Computed values

clausthalite (PbSe), (110) biaxial strain, ε = +1.2%; DFT-r2SCAN; volume per atom 29.9 Å³/atom; vs expt.: unstrained PbSe (Fm-3m): volume 28.71 Å³/atom (diffraction)
Si3C2 (Cm), +1.6% biaxial strain in the (001) plane; DFT-HSE06; volume per atom 12.0 Å³/atom
L11 PdPt; DFT-PBEsol; volume per atom 14.7 Å³/atom
hexagonal TiO3 (#194); DFT-HSE06; volume per atom 13.7 Å³/atom